DFT results

## zinc gallium sulfide (ZnGa2S4) (P-42m, tetragonal)
an optimally tuned hybrid with spin-orbit coupling results
calculated VBM–CBM gap: 3.68 eV

## Na3BiO4 (P2/c)
hybrid DFT (HSE06) results
calculated VBM–CBM gap: 2.58 eV
observed: band gap 2.61 eV (monoclinic, powder)

## MgCu8 (I4/mmm), (301) surface
RPBE results
remark: relaxed again to a volume 9% larger than its try's
DFT-RPBE adsorption energy E_ads of H: -0.10 eV
DFT-RPBE adsorption energy E_ads of S: -1.21 eV
RPBE adsorption energy difference E_ads(H) − E_ads(S): 1.11 eV

## CaMg7Cd16Se16S8 (Pm)
HSEsol results
calculated band-gap energy (incl. SOC): 2.28 eV
crystallographic density Dx: 4.64 g/cm³
decomposition energy (negative if stable): 57 meV/atom

## CdMnO6Te (0001) surface (P312, trigonal)
r²SCAN+U results
ionization potential: 6.66 eV

## scandium hafnium nitride (Sc5HfN5) (Cm, monoclinic), (021) facet, sites: 2
RPA, on RPBE's structures results
CO adsorption energy E_ads calculated within the random-phase approximation (RPA): -1.83 eV

## strontium tantalum nitride (Sr2TaN3) (C2/c, monoclinic)
the study of doping limits (r²SCAN+rVV10, against HSE06's band edges) results
n-type Fermi-level limit below EC: -0.23 eV
p-type pinning energy relative to the VBM: 0.43 eV
max(n-type doping limit below CBM, p-type doping limit above VBM): 0.43 eV

## Ba4OF6 (P42/nmc)
DFT (r2SCAN) results
crystallographic density Dx: 4.76 g/cm³
decomposition energy (negative if stable): 25 meV/atom
cohesive energy: 5.38 eV per atom

## NaO6ScSi2 pyroxene
DFT (r2SCAN) results
E_form: -3.16 eV per atom

## GeSi15S32 (I-4)
B3LYP results
calculated VBM–CBM gap: 4.29 eV

## Ag2GeHgS3Te (010) surface (Cm, monoclinic)
the study of adsorption in HSE06+D4 (starting from r²SCAN's structures) results
CO adsorption energy (HSE06+D4): -0.43 eV

## rubidium lithium sulfide (RbLiS) (P4/nmm, tetragonal), (001) facet
r²SCAN+rVV10 results
ionization potential: 2.46 eV

## RhGe32Si31 (P-43m), (100) surface
DFT (r2SCAN) results
surface energy σ: 1.26 J/m2

## Sc2SbSe (Pmmn)
r²SCAN+rVV10 results
G-modulus: 49 GPa
elastic modulus: 123 GPa

## lanthanum aluminum selenide (La9Al5Se21) (R3, rhombohedral), (11-20) facet
DFT (r2SCAN) results
surface energy σ: 0.58 J/m2

## Mo5Se6Te2 (Cmce, orthorhombic)
r²SCAN+D4 results
site magnetic moment (max.): 2.83 μ_B
saturation magnetic polarisation Js: 0.25 T
abs((N_↑ − N_↓)/(N_↑ + N_↓)) at EF: 68 %
energy gain of the FM state over the most stable alternative spin configuration: 12.8 meV per magnetic atom

## chalcopyrite CdSnP2 (I-42d), (110) surface
DFT (r2SCAN) results
ionization potential: 5.48 eV

## P2Se6Sn (R3, rhombohedral)
r²SCAN+rVV10 results
net magnetic moment μ: 0.00 Bohr magnetons per atom

## indium sulfide (InS) (R3m, rhombohedral)
HSE06+D3 results
net magnetic moment μ: 0.00 Bohr magnetons per atom

## CaPbSe2 (R-3m)
HSE06 with spin-orbit coupling results
calculated VBM–CBM gap: 1.51 eV

## BMn6Si2 (P-62m, hexagonal)
DFT (r2SCAN) results
Wulff shape elongation: 1
flatness of the minimum-surface-energy crystal shape: 1.024
proportion of the equilibrium particle surface occupied by the dominant facet type: 39 %
average surface energy γ_avg of the Wulff particle: 1.96 J/m2
formation energy at a particle size of 5 nm: -0.126 eV per atom
sphericity of the equilibrium crystal shape: 0.96

## cobaltite (AsCoS)
r²SCAN+rVV10 results
volume: 14.2 A^3/atom
observed: volume 14.51 Å³/atom (diffraction)

## Ag2GeSe4Zn (I-4, tetragonal)
HSE06+D3 results
volume: 23.9 A^3/atom

## Lu2BiO2 (I4/mmm), (103) surface
DFT (r2SCAN) results
surface energy σ: 0.89 J/m2

## SrLaMnSbO6 (P21)
r²SCAN+U results
crystallographic density Dx: 6.24 g/cm³
decomposition energy (negative if stable): -25 meV/atom

## cesium iron oxide (Cs4Fe2O5) (C2/c, monoclinic)
hybrid DFT (HSE06) results
calculated minimum direct band gap: 3.88 eV
crystallographic density Dx: 4.79 g/cm³
decomposition energy (negative if stable): -10 meV/atom

## intermetallic Ta2TcOs (Fm-3m, cubic)
DFT (r2SCAN) results
bulk modulus B: 294 GPa

## As2BaCa2O8 (R-3, rhombohedral)
r²SCAN+rVV10 results
net magnetic moment μ: 0.00 Bohr magnetons per atom

## magnesium manganese niobium oxide (Mg2Mn2Nb2O9) (P-3c1, trigonal)
hybrid DFT (HSE06) results
calculated minimum direct band gap: 4.10 eV
crystallographic density Dx: 4.83 g/cm³
decomposition energy (negative if stable): -3 meV/atom

## orthorhombic O3SrZr (Pnma, orthorhombic)
r²SCAN+rVV10 results
splitting between the lowest and next conduction bands at the conduction band minimum: 0.07 eV
closest approach in energy of the top valence band to the next lower band around the VBM: 0.00 eV
hole effective mass in the lightest direction: 3.57 m_0
maximum eigenvalue of the hole effective-mass tensor: 4.79 m_0
splitting between the spin-up and spin-down valence band maxima: 0.00 eV
splitting between the top two valence bands at the VBM: 0.12 eV

## calcium magnesium sulfide (Ca3MgS4) (P4/mmm, tetragonal)
hybrid DFT (HSE06) results
calculated minimum direct band gap: 3.37 eV

## barium palladium germanide (BaPdGe3) (I4mm, tetragonal), (110) facet
DFT (r2SCAN) results
E_vac − EF: 3.56 eV